Computed values

Ag3TiF7 in R3m by hybrid DFT (HSE06) => computed bandgap 3.30 eV
AlNbO4 in #65 by DD-PBE0 => computed bandgap 3.30 eV
MgPt5 in #65 by hybrid DFT (HSE06) => computed bandgap 0.00 eV
Al7P2As3Sb2 in #160 by B3PW91 => computed bandgap 1.43 eV
La2PtAgZn4 in #38 by DFT-PBEsol => computed bandgap 0.00 eV
Co2PdPtNi8 in #12 by hybrid DFT (HSE06) => computed bandgap 0.00 eV
CaInAlTe4 in P4/nbm by hybrid DFT (HSE06) => computed bandgap 1.21 eV
L12 Ni3Ge by hybrid DFT (HSE06) => computed bandgap 0.00 eV
VAl5 in #182 by DFT-PBEsol => computed bandgap 0.00 eV
MgZn5CdSe7 in #8 by DFT-PBEsol => computed bandgap 1.20 eV
Zn4TeS3 in Pm by hybrid DFT (HSE06) (remark: doubtful: the cells may differ in a second way, such as a distortion that only some of them made, so their differences needn't come from the stated change) => computed bandgap 2.04 eV
VTaC in #160 by DFT (LDA) => computed bandgap 0.00 eV
Zr2RuIn in #123, pressurized to 16 GPa by hybrid DFT (HSE06) => computed bandgap 0.00 eV
Li3TaO4 in C2/m, -1% biaxial strain in the (001) plane by mBJ => computed bandgap 3.84 eV; vs expt.: unstrained Li3TaO4 (alloy, Fm-3m): band gap = 4.65 eV
PdNiAuIn in Pmmm by HSE03 => computed bandgap 0.00 eV
AgNCO in #11, -4.5% [100] uniaxial strain by HSE06+D3 => computed bandgap 4.42 eV
CaAuO2 in #12 by SCAN0 => computed bandgap 3.16 eV
LiSe in Cmce by B3LYP => computed bandgap 2.16 eV
AlBNP in #26, (001)-plane biaxial strain: +1% by hybrid DFT (HSE06) => computed bandgap 1.61 eV
KAuC2 in #123 by DFT-PBEsol => computed bandgap 1.79 eV
Ca2SrI6 in #189 by Hartree-Fock (remark: doubtful: it relaxed to a cell whose proportions differ from the given one's by over 8%) => computed bandgap 9.44 eV
MgTiAuLi in #216 by hybrid DFT (HSE06) => computed bandgap 0.73 eV
La4O4TeS in #65, (100)-plane biaxial strain: -0.8% by DFT-PBEsol => computed bandgap 2.32 eV
Cs2HfCl4Br2 in C2/m, +2% biaxial strain in the (100) plane by vdW-DF3-opt1 => computed bandgap 3.59 eV
Mg2LiTlSe4 in #8 by hybrid DFT (HSE06) => computed bandgap 1.37 eV
Mg2ZnO3 in #71, [010]–[100] shear strain: +3.6% by DD-RSH-CAM => computed bandgap 6.40 eV
alpha-SrSiO3, (100)-plane biaxial strain: -1.6% by hybrid DFT (HSE06) => computed bandgap 6.48 eV
Cu2CdTiS4 in #121, -1.5% [100] uniaxial strain by hybrid DFT (HSE06) => computed bandgap 1.75 eV
1T-HfS2 in #164, pressurized to 2 GPa by HSE06+D3(BJ) => computed bandgap 1.57 eV; vs expt.: HfS2 (P-3m1) at ambient pressure: band gap = 2.0 eV (indirect)
FeCoNi2 in #123, +2% (001) biaxial strain, out-of-plane dimension fixed by hybrid DFT (HSE06) => computed bandgap 0.00 eV
In4Al3NP6 in #160 by HISS => computed bandgap 0.81 eV
MgB2C2 in #58, [010]–[001] shear strain: +3.6% by hybrid DFT (HSE06) => computed bandgap 2.26 eV